DFT results

When a slab model of the (10-10) surface of PtMg2Si (approximately 7 Å thick, indexed in the ordered unit cell, with In on the outermost Mg sites) is calculated with PBEsol, the work function φ is 4.33 eV.
We ran PBE+rVV10L on the (001) surface plane of rocksalt hafnium nitride (film 6.8 angstroms in thickness) and found that its work function φ is 2.59 eV. Experimentally, HfN (Fm-3m) has a work function of 3.7 eV.
We ran r2SCAN on a slab model of the (001) surface of titanium monoselenide (TiSe) (ca. 9 Å thick) and found that its work function φ is 3.95 eV.
We ran BLYP on the (110) surface of ScHfCo2 [Fm-3m] (8.9 Å film) and found that its work function φ is 3.10 eV.
We ran PBE on a slab model of the (10-10) surface of CuScSi (approximately 11 Å thick, indexed in the ordered unit cell, with Mg on the outermost Sc sites) and found that its work function φ is 3.63 eV.
We ran r2SCAN on the (001) surface of Zr [Fm-3m] (9.1 Å film) and found that its work function φ is 3.91 eV. As measured, Zr (hcp, P63/mmc) has a work function of 4.1 eV (298.15 K).
When the (10-10) surface plane of InSc2N3 [#164] (film 5.6 angstroms in thickness) is calculated with PBE, the work function φ is 2.87 eV.
When the (010) surface plane of RhIr3 [#12] (film 4.1 angstroms in thickness) is calculated with LDA, the work function φ is 4.63 eV.
We ran LDA on a freestanding sheet of SnHfSe4 [#12] (2 monolayers) and found that its work function φ is 6.07 eV.
We ran LDA on the (100) surface plane of arsenopyrite (iron arsenic sulfide) (film 5.2 angstroms in thickness) (remark: doubtful) and found that its work function φ is 4.95 eV.
We ran PBE on the (0001) surface plane of C40 niobium disilicide (film 8.8 angstroms in thickness) and found that its work function φ is 4.00 eV. When NbSi2 (P6222) is measured, the work function is 4.2 eV.
We ran PBE on the (111) surface plane of face-centered cubic copper (film 6.3 angstroms in thickness) and found that its work function φ is 4.75 eV. In experiments on the (111) surface of Cu (Fm-3m), the work function is 4.95 eV (fcc, (111) face).
When the (001) surface plane of MoHfSi [#62] (film 16.3 angstroms in thickness) is calculated with PBEsol, the work function φ is 4.33 eV.
We ran PBE on the (001) surface of CdSe [Fm-3m] (11.5 Å film) and found that its work function φ is 5.13 eV.
When the (100) surface plane of Ti5HfN6 [#12] (film 9.0 angstroms in thickness) is calculated with LDA, the work function φ is 3.53 eV.
When the (100) surface plane of BiLa4Sb [#107] (film 4.7 angstroms in thickness) is calculated with PBE, the work function φ is 2.77 eV.
When a (100) film of W2Ga5 (about 14 Å thick, with Al for the outermost Ga) is calculated with r²SCAN+rVV10, the work function φ is 4.61 eV.
When the (10-10) surface of HfMoP [P-62m] (12.0 Å film) is calculated with PBE, the work function φ is 3.90 eV.
When the (100) surface plane of CuGdAs2 [#129] (film 7.9 angstroms in thickness) is calculated with PBE, the work function φ is 3.92 eV.
When a (110) film of NiPt (about 8 Å thick ({100} on the underlying cubic axes), with Al for the outermost Pt) is calculated with PBEsol, the work function φ is 4.63 eV.
We ran PBE on the (100) surface of NbWMo [Fmm2] (6.4 Å film) and found that its work function φ is 3.90 eV.
We ran rev-vdW-DF2 on the (111) surface plane of rhodium (Rh) [#225] (film 4.4 angstroms in thickness) and found that its work function φ is 5.44 eV. Experimentally, it has a work function of 5.46 eV (single crystal, (111) face, recommended value from a review of measurements).
When the (100) surface of Pt2GeSi [Pmma] (9.9 Å film) is calculated with PBE, the work function φ is 4.76 eV.
We ran PBEsol on the (110) surface plane of NbTaC2 [#123] (film 4.5 angstroms in thickness) and found that its work function φ is 3.43 eV.
We ran LDA on the (001) surface plane of WTi2Ge6 [#21] (film 20.1 angstroms in thickness) and found that its work function φ is 4.20 eV.
When the (100) surface of LaNi2Ge2 [I4/mmm] (6.2 Å film) is calculated with r2SCAN, the work function φ is 3.81 eV.
When the (010) surface of PdNiSi [Amm2] (11.2 Å film) is calculated with PBEsol, the work function φ is 4.99 eV.
We ran PBEsol on the (101) surface plane of Fe2KAs2 [#139] (film 7.2 angstroms in thickness) and found that its work function φ is 3.73 eV.
When the (110) surface plane of bcc iron [#229] (film 5.9 angstroms in thickness) is calculated with r2SCAN, the work function φ is 4.96 eV. Experimentally, it has a work function of 5.05 eV (bcc, single crystal, (110) face).
When the (11-20) surface plane of WC-type niobium nitride (film 4.4 angstroms in thickness) is calculated with PBE, the work function φ is 3.81 eV. Experimentally, NbN (phase not stated) has a work function of 3.92 eV.
When the (110) surface plane of B2 cobalt aluminide (film 9.9 angstroms in thickness) is calculated with r2SCAN, the work function φ is 4.92 eV.
We ran PBE on the (11-20) surface plane of IrRu [#187] (film 8.1 angstroms in thickness) and found that its work function φ is 4.81 eV.